1. WGeSi in I4mm, neutral Ge-on-W antisite, 27-atom cell: PBEsol (remark: doubtful: the average over energy may be far from the value at the Fermi level itself, and can even change the other way) average DOS within approximately ±0.4 eV of the Fermi level 0.246 states/eV per atom
2. ordered Zr0.25Ti0.75N in No. 65: GFN1-xTB (tight binding) atomic volume 9.4 Å³ per atom
3. (001)-oriented PtNi2 surface in No. 10, thickness t = 18.8 Å: PBEsol surface formation energy 1.79 J m-2
4. CuHfZr in No. 12: r²SCAN (remark: doubtful: it includes the strain energy of another functional's geometry) E_f -0.07 eV/atom
5. (11-20)-oriented NiAgIn surface in No. 156, thickness t = 4.4 Å: r²SCAN electron work function 4.38 eV
6. PtMo3Se8 in No. 25: rVV10 a-axis lattice constant 3.386 Å, length of lattice vector b 13.06 Å, lattice parameter c 5.908 Å
7. 1T-HfSe2 in P-3m1, sheet, 4 layers: PBE+D3(BJ) conduction-band effective mass 0.33 m₀
8. Sc2ZrAs2Se2 in No. 47: LDA a-axis lattice constant 5.293 Å, length of lattice vector b 5.307 Å, lattice parameter c 5.321 Å
9. IrNiGe2 in Pmn21: PET-OMat-S (machine-learned potential) Hill shear modulus 63.27 GPa, VRH Young's modulus 165.8 GPa
10. FeSe in No. 129, atomically thin sheet, 2-layer: PBEsol (remark: doubtful) electron work function 4.40 eV [experimental value: FeSe (P4/nmm): work function = 5.05 eV (on the (001) face, by laser photoemission, on a cleaved crystal)]
11. (100)-oriented ordered Cd0.2Zn0.8Se surface in No. 119, thickness t = 6.1 Å: PBE (remark: doubtful: it includes the strain energy of another functional's geometry) surface formation energy 0.39 J m-2
12. (110)-oriented CoCuAl surface in No. 216, thickness t = 9.8 Å: PBE (remark: doubtful: the cells may differ in a second way, such as a distortion that only some of them made, so their differences needn't come from the stated change) avg. NN distance r_NN 2.381 Å, height difference between the highest and lowest nuclei in the film 8.293 Å, min. internuclear distance 2.227 Å
13. GaH3 in No. 227: HSE06@PBE computed electronic band gap 1.11 eV
14. CoTc3 in No. 221: WC atomic volume 13.1 Å³ per atom
15. Cu, thin film exposing the (0001) face, approximately 14 Å thick: PBEsol a-axis lattice constant 2.524 Å, avg. NN distance r_NN 2.510 Å, separation of the outermost nuclei along the surface normal 12.29 Å
16. GeO2, thin film exposing the (100) face, thickness ≈ 11 Å, Se substituted for the outermost O: PBE (remark: doubtful) average DOS within approximately ±0.2 eV of the Fermi level 0.097 states/eV per atom